DFT results

crystal & space group & case & functional & theoretical max. energy gap near E$_{F}$ [eV] & theoretical energy gap between occupied and unoccupied states [eV] & observed \\
\hline
elpasolite ScNaCs$_{2}$Cl$_{6}$ & - & lanthanum substitutional on scandium, substituted fraction x = 1/4 & PBEsol & 3.987 & 3.987 & - \\
SiGe & Cm, monoclinic & neutral hydrogen interstitial, 32-site supercell & PBE & 0.356 & 0.000 & Si0.5Ge0.5 (alloy, amorphous): optical gap 1.43 eV (film, hydrogenated a-Si,Ge:H, about 50 at.% Ge, magnetron sputtered, Tauc plot) \\
GaAl4As4Sb & Cm & Te substituting for As (site 4 of 4), 1 in 12 & PBE & 0.262 & 0.000 & - \\
anti-bixbyite Be$_{3}$P$_{2}$ & - & copper substitutional on beryllium, substituted fraction x = 1/24 & PBEsol & 0.697 & 0.000 & - \\
TiZrBa$_{2}$O$_{6}$ & Cm, monoclinic & - & optB88-vdW & 2.413 & 2.413 & TiZrBa2O6 (alloy, Pm-3m): band gap 3.3 eV (diffuse reflectance) \\
Cd$_{4}$MgSe$_{5}$ & Cm, monoclinic & neutral selenium-site vacancy (site 3 of 5), 30-site supercell & HSE06@PBE & 1.672 & 1.672 & - \\
Zn$_{2}$SeTe & R3m, rhombohedral & neutral selenium-site vacancy, 28-site supercell & PBE0@PBE & 2.709 & 2.709 & undoped ZnSe0.5Te0.5 (alloy, F-43m): band gap 2.3 eV \\
B3N2P & Cm & - & HSE06@PBE & 2.009 & 2.009 & - \\
Al$_{3}$YN$_{4}$ & C2/m, monoclinic & - & r2SCAN+rVV10 & 2.273 & 2.273 & - \\
HfSnSe4 & P-3m1 & S substituting for Se (next to 3 Hf), 1 in 16 & HSE06@PBE & 0.998 & 0.998 & - \\
Ga$_{3}$InSe$_{2}$S$_{2}$ & P3m1, trigonal & chlorine substitutional on selenium (site 2 of 2), substituted fraction x = 1/8 & LDA & 0.570 & 0.000 & - \\
MoWS$_{4}$ & P$\bar{6}$m2, hexagonal & antimony substitutional on molybdenum, +2.25% equibiaxial strain parallel to (0001), Sb doping level 25% & PBE & 0.421 & 0.000 & undoped MoWS4 (alloy, P63/mmc): band gap 1.4 eV (photoluminescence at ambient conditions) \\